Calculated properties

Measurements on WSe2 (2H, P63/mmc) find a C33 of 52.1 GPa (few layers, 300 K, Raman spectroscopy with linear chain analysis). Measurements on WSe2 (P63/mmc) find a Young's modulus of 258.6 GPa (monolayer). When WSe2 (P6_3/mmc) (with the lattice vectors of WS2) is calculated with PET-MAD-S 1.6+D3(BJ) (machine-learned potential), the arithmetic mean of the Voigt and Reuss shear moduli is 47.29 GPa, the VRH-averaged elastic modulus E is 122.8 GPa, the elastic tensor component C11 is 244.3 GPa, the elastic tensor component C12 is 59.40 GPa, the elastic tensor component C13 is 48.27 GPa and the elastic tensor component C33 is 145.7 GPa.
We ran r2SCAN on ordered Sn0.5Si0.5C (P3m1) (P3m1 site ordering, fraction of unlike pairs = 25%) (remark: doubtful: it includes the strain energy of another functional's geometry) and found that its E_f is 0.36 eV per atom.
Experimentally, AlGaO3 (alloy, R-3c) has a band gap of 6.45 eV (film, XPS energy-loss onset). When AlGaO3 (R-3) is calculated with HSE06, the calculated band-gap energy is 5.55 eV.
We ran PBEsol on ZrCo2Sn (Fm-3m) (on the lattice of TiCo2Sn) and found that its elastic tensor component C12 is 207.9 GPa, its elastic tensor component C44 is 130.4 GPa, its maximum spin magnetic moment on a single atom is 0.946 μ_B, its νH is 0.321, its vL (polycrystal) is 6.302 km/s and its polycrystalline shear wave velocity is 3.237 km/s.
We ran PET-OMat-S (machine-learned potential) on Mo5Ag2 (Fmmm) (-2.25% equibiaxial strain in (001), other strain components zero) and found that its elastic strain energy is 25.40 meV/atom and its mean in-plane stress (negative in compression) is -11.83 GPa.
When HfGe2SiO8 (Pmmm) (+1.5% uniaxial strain along [001], other dimensions held) is calculated with HSE06@PBE, the calculated lowest direct bandgap is 3.417 eV.
We ran r2SCAN on Zr3SiO8 (P-43m) (+3.6% [110] uniaxial strain, lateral dimensions fixed) and found that its elastic strain energy is 14.86 meV/atom and its uniaxial tensile stress (negative in compression) is 11.91 GPa.
We ran PET-MAD-S 1.6 (machine-learned potential) on ordered Cd0.5Zn0.5Se0.5Te0.5 (P3m1) (-1.5% uniaxial strain parallel to [1-100]) and found that its volume is 28.5 Å3/atom.
We ran PBE on ordered Sn0.5Si0.5O2 (Cc) (-1% uniaxial strain parallel to [100]) and found that its conduction-band effective mass is 0.75 mₑ.
When ordered Hf0.5Ti0.5C (Cmmm) is calculated with optB86b-vdW, the calculated band-gap energy is 0.00 eV.
We ran PBE on Ti3VO8 (Cm) (under biaxial strain of -0.5% in the (001) plane) and found that its volume is 12.1 Å3/atom.
We ran PET-MAD-S 1.6 (machine-learned potential) on HfSiC2 (P6_3mc) and found that its volume is 13.1 Å3/atom.
When ordered YIn0.5Ga0.5O3 (P-6m2) (under biaxial strain of +2% in the (0001) plane) is calculated with PBEsol, the lattice strain Δd/d0 of the (0001) planes is -2.279 %.
When CrRu3Si4 (R3) is calculated with r2SCAN, the density of states within about 0.2 eV of the Fermi energy is 0.309 states/eV per atom, the spin polarization P close to the Fermi level is -64.95 % and the maximum spin magnetic moment on a single atom is 1.812 μ_B.
When NaAlSi2N4 (I-4) is calculated with PET-OMAD-S+D3(BJ) (machine-learned potential), the elastic tensor component C44 is 125.9 GPa, the νH is 0.322, the vL (polycrystal) is 9.429 km/s, the polycrystalline shear wave velocity is 4.835 km/s and the Debye characteristic temperature from elastic data is 742.9 K.
As measured, GaN (hexagonal, P63mc) at ambient pressure has a density of 6.1 g/cm³ (293 K). As measured, GaN (wurtzite, P63mc) at ambient pressure has a = 3.189, c = 5.186 Å (quoted experimental value). When α-GaN (external pressure of 10 GPa) is calculated with PBE, the a is 3.163 Å, the unit cell dimension c is 5.154 Å, the density ρ is 6.226 g cm⁻³, the mean distance to the closest neighbouring atom is 1.934 Å, the shortest N–X distance (X in the first shell) is 1.934 Å and the largest N–ligand distance in the first coordination shell is 1.941 Å.